Compound & Symmetry & Case & Method & Remark & Volume [Å³ per atom] & observed \\
\hline
MnZnSe2 & R3m & - & DFT-PBE & not the ground state & 24.7 & - \\
hafnium silicate & Cmmm & - & DFT-PBEsol & - & 10.2 & HfSiO4 (I41/amd): volume 10.73 Å³/atom (diffraction) \\
titanium dioxide(B) & C2/m & biaxial ε∥ = +1.6%, (001) plane & PET-OMat-S (machine-learned potential) & - & 12.5 & unstrained TiO2 (P42/mnm): volume 10.39 Å³/atom (diffraction) \\
LuGaO3 & P63/mmc & +0.5% biaxial strain in the (0001) plane & DFT-PBE & - & 12.5 & - \\
alpha-Ga2O3 & R-3c & - & DFT-PBE & - & 10.2 & Ga2O3 (C2/m): volume 10.44 Å³/atom (273 K, diffraction) \\
GeSi3 & P3m1 & - & DFT-r2SCAN & - & 20.7 & - \\
NbWMo2Se8 & P3m1 & under 6 GPa pressure & GFN1-xTB (tight binding) & - & 17.4 & - \\
VF2 & P42/mnm & - & PBE+U & - & 13.3 & volume 12.44 Å³/atom (diffraction) \\
MoC2 & P6222 & - & PET-MAD-S 1.6 (machine-learned potential) & - & 8.9 & - \\
PtNi3Al4 & P4/mmm & biaxial ε∥ = +1%, (100) plane & PET-OMat-S (machine-learned potential) & - & 12.8 & - \\
NbTiV2Si4 & Pmmm & - & DFT-PBEsol & - & 13.7 & - \\
chromium(II) oxide & P42/mmc & biaxial ε∥ = -1.6%, (001) plane & SCAN & - & 11.3 & - \\
W2S3Te & P3m1 & - & SevenNet-l3i5+D3(BJ) (machine-learned potential) & - & 19.1 & - \\
MgNiO2 & P-3m1 & - & DFT-PBE & - & 9.4 & - \\
beta-cuprous aluminate & - & - & DFT-PBEsol & - & 10.9 & CuAlO2 (R-3m): volume 10.04 Å³/atom (diffraction) \\
Ga3PAs2 & Imm2 & - & PET-OMAD-S (machine-learned potential) & - & 21.8 & - \\
Sc2InN3 & P-3m1 & - & DFT (LDA) & - & 11.3 & - \\
RuCo2Si6 & P-3m1 & - & DFT (LDA) & - & 13.0 & - \\
In2SbBi & R3m & biaxial ε∥ = -0.8%, (0001) plane & DFT-PBEsol & - & 35.9 & - \\
NaBiO2 & P4mm & - & PBE+D3(BJ) & - & 15.2 & NaBiO2 (C2/c): volume 15.60 Å³/atom (diffraction) \\
Ge3HfSn2O9 & P4mm & - & rVV10 & - & 13.9 & - \\
MnZnSb2O7 & C2 & -1.6% uniaxial strain along [010] & DFT (LDA) & - & 13.6 & - \\
HfZrGeO6 & P3m1 & - & CHGNet 0.3.0 (machine-learned potential) & - & 10.6 & - \\
sodium niobate & R3m & ε_[0001] = -0.8%, uniaxial & DFT-PBEsol & - & 12.3 & unstrained NaNbO3 (Pbcm): volume 11.89 Å³/atom (diffraction) \\